Within r2SCAN+U, Rb2GaVF6 in R-3m is found to have an effective mass of electrons in the (001) plane of 50 m_e.
Within DFT-r2SCAN, Zr6NbPd5 in Immm is found to have an unscreened free-electron (Drude) plasma energy of 3.79 eV, a lowest principal unscreened plasma frequency of 3.45 eV, a position of the lowest plasmon resonance of 11.97 eV, a Q_LSP (−ε′/ε″) at 633 nm of 0.54, a solar absorptance of an opaque sample of 35 % and a T_lum (film thickness 10 nm) of 30 %.
CsNaYCl₅ in C2/c, No. 15 was studied in r2SCAN+rVV10, where its electron DOS mass m_de equals 3.3 m_e, its effective conduction band density of states (300 K) equals 1.5e+20 per cm³, its gap to the next-higher conduction band equals 0.12 eV, its effective mass of a hole (m*_h) equals 5.9 m_e, its m_h* (DOS) equals 9.2 m_e and its effective valence band density of states (300 K) equals 7e+20 per cm³.
Ba₂PdCuSn₄ in Amm2, No. 38 was studied in DFT-r2SCAN, where its wavelength of the reflectance dip equals 440 nm and its dip reflectance equals 41 %.
Within r2SCAN+rVV10, Rb₂Sn₃Br₈ in C2/m, No. 12 is found to have a first-neighbor distance r(Sn–Br) of 2.84 Å and a first-neighbor distance r(Rb–Br) of 3.38 Å.
Y₂ScIn₂ in P4/mbm, No. 127 was studied in DFT-r2SCAN, where its DOS at the Fermi level equals 0.71 per eV per atom.
Within DFT-r2SCAN, K₂Tl₂IrO₆ in C2/m, No. 12 is found to have a mean local plus induced spin moment per Ir atom of 0.99 μ_B.
IO₂F in P2₁2₁2₁, No. 19 was studied in r2SCAN+rVV10, where its electron band mass equals 1.30 m_e.
Within r2SCAN shifted to the HSE06 gap, Ag₂MnGeS₄ in Pna2₁, No. 33 is found to have a long-wavelength refractive index of 2.44, an electronic part of the relative permittivity (ε_el) of 5.93, a refractive index at 589 nm of 2.63, an optical birefringence (λ → ∞) of 0.038, a birefringence (λ = 589 nm) of 0.039 and a direct absorption onset at α = 1 μm⁻¹ of 2.46 eV.
Sc₂Mn₃Co in C2/m, No. 12 was studied in DFT-r2SCAN, where its magnetization M equals 0.4 Bohr magnetons per atom.
K₂Ni(H₂P₂O₇)₂·2H₂O in P-1, No. 2 was studied in r2SCAN+U, where its magnetization equals 0.066 T.
Sc6BiAs2P3 in C2/m was studied in DFT-r2SCAN, where its mean energy of the filled arsenic 4s states measured from the Fermi level equals -10.64 eV, its occupation n_4p per As atom equals 4.1, its mean energy of the filled arsenic 4p states measured from the Fermi level equals -2.56 eV, its occupation n_3p per P atom equals 4.1 and its mean energy of the filled phosphorus 3p states measured from the Fermi level equals -2.87 eV.
Within DFT-r2SCAN, Na₅PuO₆ in C2/m, No. 12 is found to have a plutonium site moment of 1.18 μ_B.
Sc₅Bi₄ in I4/m, No. 87 was studied in r2SCAN+rVV10, where its C11 equals 55.3 GPa, its C12 equals 38.8 GPa, its C13 equals 25.7 GPa, its C33 equals 94.3 GPa, its C44 equals 19.8 GPa and its C66 equals 30.1 GPa.
Within DFT-r2SCAN, Pd3In2As in Cmcm is found to have a plasma frequency ω_p of 4.40 eV, an rms Fermi velocity ⟨v_F²⟩^(1/2) of 5.40 ×10⁵ m/s, a ρλ of 15.8 ×10⁻¹⁶ Ω m², a plasma frequency along the direction where it is lowest of 4.21 eV, a maximum plasma energy ħω_p of 4.50 eV and an electrical resistivity times electron mean free path (ρ·λ) for transport along the best axis of 15.4 ×10⁻¹⁶ Ω m².
When RbReO4 (I41/a) is measured, the density is 4.99 g/cm³ (H0_4) and the bulk modulus is 19.5 GPa (synchrotron powder XRD in a diamond-anvil cell). Within DFT-r2SCAN, RbReO4 in I41/a is found to have a shear elastic modulus of 10.6 GPa, a modulus of elasticity of 27.6 GPa, a Poisson's ratio (μ) of 0.30, a crystal density of 4.95 g cm⁻³, a bulk modulus of 22.4 GPa and a universal elastic anisotropy index of 0.58.